- LiCuZnTe₂ (P4̄m2), H at an interstitial site: the study of a defect (r²SCAN, against HSE06's band edges) defect formation energy at mid-gap under the most favorable growth conditions 1.73 eV
- ramsdellite TiO2 (Pnma): revTPSS enthalpy of formation -3.02 eV per atom [expt.: TiO2 (tetragonal (γ)): formation enthalpy -944 kJ/mol (298 K)]
- CaAcAlHfO₆ (P2₁): r2SCAN meta-GGA volume per atom 12.2 Å3/atom
- TiTaCo₃Ga (P3m1): r2SCAN meta-GGA largest site-resolved magnetic moment 1.37 Bohr magnetons, μ_0M_s 0.45 T, abs(P(EF)) 100 %, energy of the lowest non-ferromagnetic order relative to the ferromagnetic state 78 meV per magnetic atom
- NaTbMgZr₂B₅ (R3̄m): r²SCAN+rVV10 volume per atom 14.6 Å3/atom
- Mg₁₅Te₄Se₁₁ (P3m1): r2SCAN meta-GGA enthalpy of formation -1.34 eV per atom
- HgHfSe₂ (P3̄m1): r²SCAN+rVV10 theoretical energy band gap 0.32 eV
- Hf₂Zr₂N₃Te (P6₃/mmc): a learned potential, on a structure that the potential relaxed and DFT didn't volume after relaxation with a machine-learning interatomic potential instead of DFT 14.16 Å3/atom, energy of formation ΔEf from a machine-learned interatomic potential at the geometry optimized with that potential rather than DFT -1.544 eV per atom, MLIP energy above competing phases (MLIP-relaxed structure, no DFT relaxation) 169 meV/atom
- Rb₂SnTe₃ (P1̄): r²SCAN+rVV10 net magnetization 0.00 Bohr magnetons per atom
- HgZn₂Te₃ (Cc): r²SCAN+rVV10 enthalpy of formation -0.41 eV per atom
- Al4Si4C7 (R-3m), (0001) surface: r2SCAN meta-GGA VBM depth below vacuum 3.45 eV
- Ag₂MoO₄ (Fd3̄m): r2SCAN meta-GGA enthalpy of formation -1.31 eV per atom [expt.: formation enthalpy -840.9 kJ/mol]